{"compound": "La2AuCu", "space_group": "Pmc21", "method": "HSEsol", "electronic density of states near the Fermi level (within about 0.2 eV) [states/eV per atom]": 0.410}
{"compound": "Mn2Co4AlSn", "space_group": "R-3m", "method": "optPBE-vdW", "E_form [eV per atom]": -0.2}
{"compound": "Ru2Sn3Pb", "space_group": "#42", "method": "HSE06", "average volume per atom [Å^3/atom]": 20}
{"compound": "FeCoSi", "space_group": "#62", "system": "+2.4% biaxial strain in the (010) plane", "method": "MACE-MPA-0 (machine-learned potential)", "average volume per atom [Å^3/atom]": 11}
{"compound": "cubic InN", "system": "+6.75% shear strain between [110] and [001]", "method": "MS-PBEl", "calculated bandgap energy [eV]": 0.0, "experimental value": "unstrained InN (zincblende, F-43m): band gap = 0.61 eV (direct)"}
{"compound": "Cu2SnSb", "space_group": "#187", "system": "on the lattice of Ni2SnSb", "method": "PBEsol", "calculated bandgap energy [eV]": 0.0}
{"compound": "Sr4MgTe5", "space_group": "#139", "method": "TPSS", "direction-averaged hole mass m_h (harmonic mean) [m₀]": 0.392}
{"compound": "ordered Hf0.6Zr0.4S0.2Se1.8", "space_group": "#156", "method": "PET-OMat-S+D3(BJ) (machine-learned potential)", "average volume per atom [Å^3/atom]": 24}
{"compound": "ordered Cd0.25Zn0.75S0.75Te0.25", "space_group": "#160", "method": "PBEsol", "average volume per atom [Å^3/atom]": 23}
{"compound": "C8H7ClO2Ru", "space_group": "#2", "system": "+2% biaxial strain in the (001) plane", "method": "rVV10", "remark": "doubtful: the cell isn't fully relaxed", "energy relative to the unstrained structure [meV/atom]": 0.449, "half-trace of the in-plane stress tensor (compression negative) [GPa]": 0.333}
{"compound": "Sc2Pt9Ga", "space_group": "#123", "method": "HISS", "average volume per atom [Å^3/atom]": 15}
{"compound": "Ta2WGe2", "space_group": "#127", "system": "+1.5% biaxial strain in the (001) plane", "method": "r2SCAN+SOC", "average volume per atom [Å^3/atom]": 16}
{"compound": "ordered Cd0.5Hg0.5S0.25Se0.75", "space_group": "#156", "method": "PBEsol", "E_form [eV per atom]": -0.4}
{"compound": "TaWSSe3", "space_group": "P-3m1", "method": "SCAN+rVV10", "electronic density of states near the Fermi level (within about 0.4 eV) [states/eV per atom]": 0.317}
{"compound": "GeS2", "space_group": "#137", "system": "at 1 GPa", "method": "HSE06+D3", "calculated bandgap energy [eV]": 2.4, "experimental value": "GeS2 (phase not stated) at ambient pressure: band gap = 3.4 eV"}
{"compound": "Sr2Mg2ZnAu3In4", "space_group": "Cm", "method": "SevenNet-l3i5 (machine-learned potential)", "Hill-averaged shear modulus G_H [GPa]": 12.05, "Young's modulus (Voigt–Reuss–Hill average) [GPa]": 33.21, "ν (Hill average)": 0.378, "polycrystalline P-wave velocity [km/s]": 2.844, "polycrystalline transverse sound velocity [km/s]": 1.261, "θ_D from elastic constants [K]": 146.0}
{"compound": "LaSn2NbO6", "space_group": "#148", "method": "SevenNet-0 (machine-learned potential)", "E_form [eV per atom]": -2.2}
{"compound": "LaGaO3", "space_group": "#221", "method": "DD-RSH-CAM", "calculated minimum vertical band gap [eV]": 5.833, "experimental value": "LaGaO3 (Pnma): band gap = 4.4 eV"}
{"compound": "Nb2PbO6", "space_group": "C2/c", "method": "MACE-MPA-0 (machine-learned potential)", "B_0 [GPa]": 82}
{"compound": "Ni3In4Sn", "space_group": "P4mm", "system": "+2.25% uniaxial strain along [110], other dimensions held", "method": "PBEsol", "remark": "doubtful", "electronic density of states near the Fermi level (within about 0.2 eV) [states/eV per atom]": 0.484}
{"compound": "La2Rh3Cd", "space_group": "#166", "system": "on the lattice of La2Rh3Zn", "method": "r2SCAN+D3(BJ)-ATM", "electronic density of states near the Fermi level (within about 0.2 eV) [states/eV per atom]": 0.466}
{"compound": "Al6PAs2Sb3", "space_group": "#1", "system": "on the lattice of Ga6PAs2Sb3", "method": "GW (G0W0 from r2SCAN)", "calculated bandgap energy [eV]": 1.5}
{"compound": "Cs6OSe2", "space_group": "#164", "method": "WC", "calculated bandgap energy [eV]": 1.8}
{"compound": "SnPt2MoSe8", "space_group": "#10", "method": "r2SCAN+rVV10", "electronic density of states near the Fermi level (within about 0.4 eV) [states/eV per atom]": 0.339}
{"compound": "V8Zn", "space_group": "#139", "system": "+1% uniaxial strain along [100]", "method": "PBEsol", "calculated bandgap energy [eV]": 0.0}
{"compound": "BaMgAg2V2O8", "space_group": "P-3", "system": "+0.8% uniaxial strain along [0001]", "method": "HSE06", "calculated minimum vertical band gap [eV]": 4.647}
{"compound": "Y2C electride", "space_group": "R-3m", "system": "+1.5% biaxial strain in the (10-10) plane", "method": "HSE06", "electronic density of states near the Fermi level (within about 0.2 eV) [states/eV per atom]": 0.486, "Fermi-surface average of v_F [10⁵ m/s]": 3.949}
{"compound": "HfFeRhTl", "space_group": "#216", "method": "SCAN", "electronic density of states near the Fermi level (within about 0.2 eV) [states/eV per atom]": 0.311, "Fermi-surface average of v_F [10⁵ m/s]": 2.155}
{"compound": "ordered Hf0.5Ti0.5Tl2Al3", "space_group": "#42", "method": "r2SCAN", "average volume per atom [Å^3/atom]": 21}
{"compound": "Rb2Na2Cu2SbP", "space_group": "Pm", "method": "MVS", "onset of the high-absorption region (α ≥ 10/μm) [eV]": 1.810, "R(589 nm) [%]": 23.44, "index of refraction at 589 nm": 2.781, "extinction coefficient k at 589 nm": 0.483, "index of refraction at 193 nm": 1.325, "extinction coefficient k at 193 nm": 1.655}
{"compound": "C20H10N2", "space_group": "#2", "method": "HSE06+D3(BJ)", "average volume per atom [Å^3/atom]": 10, "experimental value": "volume = 10.24 Å³/atom (100 K, diffraction)"}
{"compound": "Gd2MoO2", "space_group": "#139", "method": "r2SCAN", "magnetic moment [Bohr magnetons per atom]": 3.6}